DFT results

[r2SCAN meta-GGA] ordered Sr1.25Ca0.75Si (space group #6): computed smallest direct gap = 0.67 eV
[HSE06 hybrid DFT] TlPbPmBr6 (space group #163) (remark: 4f levels left out): computed smallest direct gap = 4.36 eV
[HSE06 hybrid DFT] CsLi2OsCl8 (space group #2): computed smallest direct gap = 1.66 eV
[HSE06 hybrid DFT] C19H14NOPS (space group P-1): computed smallest direct gap = 4.08 eV, computed SOC-corrected band gap = 4.06 eV
[r2SCAN+rVV10] C4H10ClNO (space group P-1): computed smallest direct gap = 5.94 eV
[HSE06 hybrid DFT] Cs2S (space group #194): computed smallest direct gap = 3.33 eV, computed SOC-corrected band gap = 3.23 eV
[r2SCAN+U] CdCo3P8O24 (space group #5): computed smallest direct gap = 3.73 eV
[HSE06 hybrid DFT] BaTiSi2O7 (space group #5): computed smallest direct gap = 4.37 eV, computed SOC-corrected band gap = 4.26 eV
[r2SCAN+rVV10] BaSrMgTe3 (space group #62): computed smallest direct gap = 1.91 eV, computed SOC-corrected band gap = 1.69 eV
[HSE06 hybrid DFT] C6H10N4 (space group #14): computed smallest direct gap = 4.05 eV, computed SOC-corrected band gap = 3.83 eV
[HSE06 hybrid DFT] Ba2OBr2 (space group #72): computed smallest direct gap = 4.59 eV, computed SOC-corrected band gap = 4.41 eV
[HSE06 hybrid DFT] VSb3(PO4)4 (space group #6): computed smallest direct gap = 2.67 eV, computed SOC-corrected band gap = 2.59 eV
[HSE06 hybrid DFT] BaSr4Co2N4 (space group #130): computed smallest direct gap = 1.38 eV
[HSE06 hybrid DFT] SrAlSiH (space group P3m1): computed smallest direct gap = 1.73 eV, computed SOC-corrected band gap = 1.13 eV [experiment: band gap 0.63 eV (powder, optical absorption)]
[HSE06 hybrid DFT] LaZr2F11 (space group Ibam): computed smallest direct gap = 8.32 eV, computed SOC-corrected band gap = 8.29 eV
[r2SCAN+rVV10] Pb4MnS5 (space group #79): computed smallest direct gap = 1.23 eV, computed SOC-corrected band gap = 0.69 eV
[GW (G0W0 from r2SCAN)] Lu2SiO5 (space group #14): computed smallest direct gap = 7.66 eV, quasiparticle weight at the valence band maximum = 0.80, Z_CBM = 0.85, computed SOC-corrected band gap = 7.15 eV, computed smallest direct gap including spin–orbit coupling (SOC) = 7.44 eV [experiment: Lu2SiO5 (C2/c): optical gap 6.6 eV (8 K)]
[HSE06 hybrid DFT] NbTcS4 (space group Pm): computed smallest direct gap = 1.81 eV, computed SOC-corrected band gap = 0.93 eV
[r2SCAN+rVV10] C13H13FN2O3 (space group #2): computed smallest direct gap = 2.62 eV
[HSE06 hybrid DFT] KAgBeCl4 (space group #11): computed smallest direct gap = 5.18 eV, computed SOC-corrected band gap = 5.07 eV
[HSE06 hybrid DFT] AlOF (space group #92): computed smallest direct gap = 7.12 eV, computed SOC-corrected band gap = 7.12 eV
[HSE06 hybrid DFT] Na2In2ZrS6 (space group C2/m): computed smallest direct gap = 2.25 eV, computed SOC-corrected band gap = 2.19 eV
[HSE06 hybrid DFT] ordered In0.25Ga0.25Al0.5Br2 (space group #164): computed smallest direct gap = 3.90 eV, computed SOC-corrected band gap = 3.59 eV
[HSE06 hybrid DFT] MgMnB14 (space group #74): computed smallest direct gap = 0.75 eV